First-principles data

Ba$_{2}$Al$_{4}$AsP$_{3}$ [No. 4] was studied in GGA-PBE, where its lattice parameter a equals 7.423 Å, its b-axis length equals 9.858 Å, its lattice parameter c equals 7.592 Å, its ρ equals 3.638 g/cm^3, its mean NN distance equals 2.595 Å and its β angle of the conventional unit cell equals 115.2 degrees.
Within r2SCAN meta-GGA, TaWMoN3 [R3] (+3% biaxial strain in the (0001) plane) is found to have a lattice parameter a of 5.167 Å, a lattice parameter c of 8.439 Å, a ρ of 12.84 g/cm^3, a mean NN distance of 2.212 Å, a minimum first-shell distance around W of 2.207 Å and a largest W–ligand distance in the first coordination shell of 2.235 Å.
Mn$_{3}$Fe$_{5}$ [No. 35] was studied in GGA-PBEsol, where its lattice parameter a equals 2.761 Å, its b-axis length equals 3.931 Å, its lattice parameter c equals 15.87 Å, its ρ equals 8.565 g/cm^3, its mean NN distance equals 2.391 Å and its minimum first-shell distance around Mn equals 2.360 Å.
BaAg$_{2}$Ga [No. 166] (+1% biaxial strain in the (0001) plane) was studied in PBE+D4, where its DOS near E$_{F}$ (about ±0.2 eV) equals 0.580 states/eV per atom.
Within PW91, B2 MnAu (remark: doubtful: it includes the strain energy of another functional's geometry) is found to have an E$_{f}$ of -0.16 eV per atom.
Within HSE06@PBE, Bi3AsSeTe5 [Cm] is found to have a theoretical smallest valence-to-conduction band gap at the same k-point of 0.905 eV.
LiCo$_{3}$O$_{6}$ [No. 12] (-2% biaxial strain in the (001) plane) was studied in GGA-PBEsol, where its magnetic moment per atom equals 0.20 μ_B/atom.
Nb (niobium) [No. 229] was studied in GGA-PBE (remark: doubtful), where its ρ equals 8.530 g/cm^3. Experiment gives it a density of 8.55 g/cm³ (298 K).
GeSi$_{7}$ [No. 115] was studied in PET-OMat-S (machine-learned potential), where its volume per atom equals 20.8 A^3/atom.
AuCu3-type LaPb$_{3}$ was studied in r2SCAN meta-GGA, where its DOS near E$_{F}$ (about ±0.2 eV) equals 0.581 states/eV per atom.
Within DFT-LDA, Al$_{3}$PAs$_{2}$ [No. 44] is found to have a volume per atom of 21.5 A^3/atom.
BaAuInAs$_{2}$ [No. 156] was studied in MACE-MPA-0 (machine-learned potential), where its E$_{f}$ equals -0.59 eV per atom.
D022 vanadium trialuminide was studied in r2SCAN meta-GGA, where its volume per atom equals 14.4 A^3/atom.
Within GGA-PBE, Ga2TeSe [Fmmm] (+1% biaxial strain in the (001) plane) is found to have an elastic strain energy of 0.917 meV/atom and a mean in-plane stress (negative in compression) of 0.649 GPa.
Within SevenNet-0 (machine-learned potential), In$_{2}$GaBAs$_{4}$ [No. 6] is found to have a softest optical mode frequency at q = 0 (negative if unstable) of 40.20 cm-1.
WMoO6 [Pmm2] (-0.75% uniaxial strain along [001]) was studied in PBE+rVV10L+U (remark: doubtful), where its electron band mass equals 0.25 m_0.
Within SevenNet-0 (machine-learned potential), CuPt-ordered GaAlAs2 [R3m] is found to have a volume per atom of 23.6 A^3/atom.
Within WC, NdAuPb [P63/mmc] is found to have a DOS near E$_{F}$ (about ±0.2 eV) of 4.068 states/eV per atom, a spin polarization ratio near the Fermi energy of 89.73 % and a highest spin magnetic moment among all atomic sites of 3.427 μB.
Within vdW-DF2, CdZnO$_{2}$ [No. 156] (remark: doubtful) is found to have a G$_{Hill}$ of 28.61 GPa, an E$_{Hill}$ of 78.42 GPa, a C$_{11}$ of 135.2 GPa, a C$_{12}$ of 78.22 GPa, a C$_{13}$ of 78.31 GPa and a C$_{33}$ of 173.1 GPa.
HfTi$_{2}$VO$_{8}$ [No. 3] (+2% uniaxial strain along [010], other dimensions held) was studied in DFT-LDA, where its magnetic moment per atom equals 0.08 μ_B/atom.
Within GGA-PBEsol, La$_{2}$Al$_{3}$Pb [No. 25] is found to have a DOS near E$_{F}$ (about ±0.2 eV) of 0.434 states/eV per atom, a G$_{Hill}$ of 45.23 GPa and an E$_{Hill}$ of 109.7 GPa.
SiSn [C222] was studied in MACE-MPA-0 (machine-learned potential), where its E$_{f}$ equals 0.30 eV per atom.
HfSSe [No. 12] (+1.2% shear strain between [010] and [100]) was studied in PET-OMat-S+D3(BJ) (machine-learned potential), where its softest optical mode frequency at q = 0 (negative if unstable) equals 54.99 cm-1.
Within DFT-LDA, Ge$_{2}$Al$_{2}$Te$_{5}$ [No. 164] (on the lattice of Ge2Ga2Te5) (remark: doubtful) is found to have a DOS near E$_{F}$ (about ±0.2 eV) of 0.139 states/eV per atom.
CsPbIClBr [No. 47] was studied in GGA-PBEsol, where its lattice parameter a equals 5.604 Å, its b-axis length equals 5.903 Å, its lattice parameter c equals 6.296 Å, its ρ equals 4.643 g/cm^3, its mean NN distance equals 3.155 Å and its minimum first-shell distance around Cl equals 2.802 Å.
SrCaZr$_{2}$O$_{6}$ [No. 123] was studied in GGA-PBEsol, where its theoretical smallest valence-to-conduction band gap at the same k-point equals 3.584 eV.
Within DFT-LDA, orthorhombic barium titanate is found to have a volume per atom of 12.4 A^3/atom. In the lab, it shows a volume of 12.87 Å³/atom (diffraction).
FeRhNi$_{2}$ [No. 166] was studied in GGA-PBEsol (remark: doubtful), where its magnetic moment per atom equals 1.15 μ_B/atom.
cubic tungsten trioxide (-0.8% uniaxial strain along [001]) was studied in WC, where its softest optical mode frequency at q = 0 (negative if unstable) equals -256.7 cm-1.
In5AlN6 [Cm] (at 10 GPa) was studied in GGA-PBEsol, where its theoretical band-gap energy equals 0.33 eV.
LuSi2NbO8 [I-4m2] (+3.6% biaxial strain in the (100) plane, other dimensions held) was studied in GGA-PBE, where its elastic strain energy equals 43.16 meV/atom and its mean in-plane stress (negative in compression) equals 15.68 GPa.
Within MACE-MPA-0 (machine-learned potential), Li6PbO5 [I4mm] is found to have a G$_{Hill}$ of 43.08 GPa, an E$_{Hill}$ of 110.4 GPa, a C$_{11}$ of 139.5 GPa, a C$_{12}$ of 67.39 GPa, a C$_{13}$ of 43.02 GPa and a C$_{33}$ of 172.7 GPa.